Calculated properties

SiC$_{7}$ (P$\bar{4}$3m) was studied in r²SCAN (remark: without LO-TO splitting), where its highest zone-center phonon frequency equals 1250 cm-1. ordered In$_{0.5}$Ga$_{0.5}$N (P3m1) was studied in GFN1-xTB (tight binding) (remark: without LO-TO splitting), where its highest zone-center phonon frequency equals 465 cm-1. Within r²SCAN, ScYO$_{3}$ (Cm) (remark: without LO-TO splitting) is found to have a highest zone-center phonon frequency of 667 cm-1. Within MACE-MPA-0+D3(BJ) (machine-learned potential), AgLiS (Cmcm) (remark: without LO-TO splitting) is found to have a highest zone-center phonon frequency of 391 cm-1. Within GGA-PBEsol, Ba$_{2}$ZrTiO$_{6}$ (Fm$\bar{3}$m) (+0.8% biaxial strain in the (110) plane) (remark: without LO-TO splitting) is found to have a highest zone-center phonon frequency of 768 cm-1. Within GGA-PBEsol, zinc blende indium phosphide (F$\bar{4}$3m) (-3% biaxial strain in the (001) plane) (remark: without LO-TO splitting) is found to have a highest zone-center phonon frequency of 315 cm-1. Experimentally, unstrained InP (zinc blende, F-43m) has a highest zone-centre phonon of 302 cm⁻¹ (confocal micro-Raman). Within GGA-PBE, Cs$_{2}$PbSnCl$_{6}$ (P4/mmm) (remark: without LO-TO splitting) is found to have a highest zone-center phonon frequency of 225 cm-1. NiSe (P63mc) was studied in GGA-PBEsol (remark: without LO-TO splitting), where its highest zone-center phonon frequency equals 286 cm-1. Within GGA-PBE, α-gallium nitride (-0.75% biaxial strain in the (0001) plane) (remark: without LO-TO splitting) is found to have a highest zone-center phonon frequency of 663 cm-1. Experimentally, unstrained GaN (P63mc) has a highest zone-centre phonon of 692 cm⁻¹ (300 K, inelastic x-ray scattering). Within PET-OMat-S (machine-learned potential), RuCoSi$_{4}$ (R$\bar{3}$m) (remark: without LO-TO splitting) is found to have a highest zone-center phonon frequency of 335 cm-1. ordered Sn$_{0.5}$Ge$_{0.5}$O$_{2}$ (Cmmm) (+0.75% uniaxial strain along [010]) was studied in rigid-ion Morse (force field) (remark: without LO-TO splitting), where its highest zone-center phonon frequency equals 909 cm-1. PdFe$_{2}$Co (P$\bar{6}$m2) was studied in PET-OMat-S (machine-learned potential) (remark: without LO-TO splitting), where its highest zone-center phonon frequency equals 235 cm-1.